{"formula": "Cs2 F6 Rb1 Sb1", "sg": "Fm-3m, #225", "xc": "HSE12s+SOC", "calculated bandgap energy [eV]": 5.10}
{"formula": "Al1 Ga2 P1 Sb2", "sg": "Imm2, #44", "case": "on the lattice of Ga2AlPAs2", "xc": "GW (G0W0 from r2SCAN)", "calculated bandgap energy [eV]": 1.06}
{"formula": "V3Te (vanadium telluride)", "sg": "Pm-3m, #221", "xc": "MS0", "calculated bandgap energy [eV]": 0.00}
{"formula": "C2 Si1 Zr1", "sg": "P3m1, #156", "case": "-2.4% biaxial strain in the (0001) plane", "xc": "PBEsol", "calculated bandgap energy [eV]": 0.35}
{"formula": "ordered Sc0.5Al0.5N", "sg": "P4/mmm, #123", "case": "at 4.5 GPa", "xc": "SCAN", "calculated bandgap energy [eV]": 1.09}
{"formula": "Ba1 Mn1 O1 S1", "sg": "P21/m, #11", "xc": "HSE06", "calculated bandgap energy [eV]": 3.15}
{"formula": "Na2YScTe4", "sg": "P2/m", "xc": "RS-DDH", "calculated bandgap energy [eV]": 1.70}
{"formula": "Y4Sn2N", "sg": "I4/mmm", "xc": "HISS", "calculated bandgap energy [eV]": 0.00}
{"formula": "Ga2O3", "sg": "Ia-3", "case": "at 3 GPa", "xc": "HSE06", "calculated bandgap energy [eV]": 4.45, "experiment": "Ga2O3 (β, C2/m) at ambient pressure: band gap = 4.7 eV (approximate)"}
{"formula": "As4 Cd4 Cs1 K2 Rb1", "sg": "C2/m, #12", "xc": "LC-ωPBE", "calculated bandgap energy [eV]": 5.29}
{"formula": "NiZrF6 (nickel zirconium fluoride)", "sg": "R-3, #148", "xc": "HISS", "calculated bandgap energy [eV]": 7.95}
{"formula": "rocksalt zinc(II) oxide", "sg": "Fm-3m, #225", "xc": "DD-r2SCANH", "calculated bandgap energy [eV]": 3.19, "experiment": "ZnO (P63mc): band gap = 3.44 eV"}
{"formula": "TiZrSnC", "sg": "P63mc", "xc": "r2SCAN", "calculated bandgap energy [eV]": 0.00}
{"formula": "Sc4Ir3", "sg": "R-3m", "xc": "HSE06", "calculated bandgap energy [eV]": 0.00}
{"formula": "Ni3Sn", "sg": "P63/mmc", "case": "+1.2% uniaxial strain along [1-100]", "xc": "HSE06", "calculated bandgap energy [eV]": 0.00, "experiment": "unstrained Ni3Sn (P63/mmc): band gap = 0 eV (metallic, no gap)"}
{"formula": "ScCuIn intermetallic", "sg": "P63/mmc, #194", "xc": "HSE06", "calculated bandgap energy [eV]": 0.00}
{"formula": "Sr2TaNbO7 (strontium tantalum niobium oxide)", "sg": "Cm, #8", "xc": "HSE06", "calculated bandgap energy [eV]": 5.77}
{"formula": "2H-YCuO2", "case": "+0.5% biaxial strain in the (0001) plane", "xc": "GW (G0W0 from r2SCAN)", "calculated bandgap energy [eV]": 3.64, "experiment": "unstrained YCuO2 (phase not stated): optical gap = 3.5 eV"}
{"formula": "KRb2P (potassium rubidium phosphide)", "sg": "Fm-3m, #225", "xc": "MN15", "calculated bandgap energy [eV]": 1.88}
{"formula": "In2Ga5Sb7", "sg": "I-4m2", "xc": "HSE03+SOC", "remark": "doubtful: the gap is so narrow that the bands may be crossed or inverted", "calculated bandgap energy [eV]": 0.13}
{"formula": "silicon dioxide (SiO2)", "sg": "P21, #4", "case": "at 16 GPa", "xc": "HSE06", "calculated bandgap energy [eV]": 7.92, "experiment": "SiO2 (quartz, P3121) at ambient pressure: band gap = 9.0 eV (approximate)"}
{"formula": "δ-AuSn", "sg": "P63/mmc, #194", "case": "+0.5% uniaxial strain along [0001]", "xc": "HSE12", "calculated bandgap energy [eV]": 0.00, "experiment": "unstrained AuSn (B8_1, P63/mmc): band gap = 0 eV (a metal, no gap)"}
{"formula": "ordered Ge0.125Si0.875", "sg": "P-4m2, #115", "case": "+1.5% biaxial strain in the (001) plane", "xc": "PBEsol0", "calculated bandgap energy [eV]": 1.47}
{"formula": "B2 N1 P1", "sg": "P-4m2, #115", "case": "+1% biaxial strain in the (001) plane", "xc": "HSE06", "calculated bandgap energy [eV]": 1.47}
{"formula": "PtS2", "sg": "P63mc", "xc": "sX-LDA", "calculated bandgap energy [eV]": 0.99, "experiment": "PtS2 (P-3m1): band gap = 0.95 eV"}
{"formula": "dimanganese boride (Mn2B)", "sg": "I4/mcm, #140", "case": "on the lattice of Co2B", "xc": "LDA", "calculated bandgap energy [eV]": 0.00, "experiment": "unstrained Mn2B (phase not stated): band gap = 0 eV (a metal, no gap)"}
{"formula": "Cs2PdF6 (cesium palladium fluoride)", "sg": "P-3m1, #164", "xc": "HSE06", "calculated bandgap energy [eV]": 4.70}
{"formula": "inverse perovskite Sr3SnO", "case": "-2.4% biaxial strain in the (001) plane", "xc": "N12", "calculated bandgap energy [eV]": 0.00}
{"formula": "Bi1 O1 Se1", "sg": "I4/mmm, #139", "case": "+2% uniaxial strain along [001], other dimensions held", "xc": "HSE06", "calculated bandgap energy [eV]": 1.18}
{"formula": "Au2 Cd1 S1 Se1 Sn1 Te2", "sg": "Cm, #8", "xc": "HSE06", "calculated bandgap energy [eV]": 0.52}
{"formula": "Hf3ZrTi2Au3Cu3", "sg": "Cmm2", "case": "+2.4% uniaxial strain along [001], other dimensions held", "xc": "HSE06", "calculated bandgap energy [eV]": 0.00}
{"formula": "As1 In3 N1 P1", "sg": "P3m1, #156", "case": "at 1 GPa", "xc": "HSE06", "calculated bandgap energy [eV]": 0.00}